Formula  Symmetry  System  Theory  Remark  Result  measured
TaSn4S10  #164  -1.6% axial strain in the [1-100] direction  r2SCAN  -  density of states within about 0.4 eV of the Fermi level 0.155 states/eV per atom  -
ZnSiO3 (zinc metasilicate)  #72  initially orthorhombic Ibam  HSE06+D4  -  calculated band gap 5.27 eV  -
Nb2S3Se  -  nanosheet  r2SCAN  -  formation energy -1.14 eV/atom  -
Al2NP  P3m1  -3% biaxial strain in the (0001) plane  PBE  -  lattice constant a 3.383 Å; lattice constant c 5.886 Å; density 2.817 g/cm³; mean distance to the nearest neighbour 2.019 Å; shortest distance from Al to its first shell of neighbours 1.909 Å; longest distance from Al to its first shell of neighbours 2.020 Å  -
rhombohedral neodymium oxide fluoride  -  biaxially strained by -4.5% in the (0001) plane  PBEsol  -  strain normal to the (0001) plane 4.872 %  -
NiMoP2  #194  +1.2% axial strain in the [0001] direction  MACE-MPA-0 (machine-learned potential)  -  energy relative to the unstrained cell 1.416 meV/atom; uniaxial stress, positive in tension 2.799 GPa  -
Mn2SSe  C2/m  +1.6% uniaxial strain along [001]  PBEsol  -  net magnetic moment 0.00 μB/atom  -
Mn2NiV6O18  #2  -  PBE+U  -  volume 12.1 Å³/atom  -
TiSSe  -  nanosheet, in-plane uniaxial ε = +2.4%, ⊥ shortest lattice translation  r²SCAN+rVV10  -  density of states within about 0.2 eV of the Fermi level 0.192 states/eV per atom  -
In2GaP3  #156  -  MACE-MPA-0 (machine-learned potential)  -  bulk modulus 69 GPa  -
CaBaSn2O6  #123  -  vdW-DF-C09  -  calculated band gap 0.92 eV  -
HfWTaC3  #156  -  PET-OMAD-S (machine-learned potential)  -  bulk modulus 298 GPa  -
MgV2O4  Cmcm  -  PBE  -  volume 9.6 Å³/atom  MgV2O4 (Fd-3m): volume = 10.66 Å³/atom (diffraction)
SrCaW2O6  #123  -  PBEsol  -  density of states within about 0.2 eV of the Fermi level 0.308 states/eV per atom  -
B2 AuZn  -  -  r2SCAN  without LO-TO splitting  highest zone-center phonon frequency 137 cm-1  -
Na2VAlO4  #12  antiferromagnetic order between adjacent (010) planes  PBE  -  largest spin moment on one atom 1.488 μB; energy relative to the ferromagnetic start 4.37 meV per V atom  -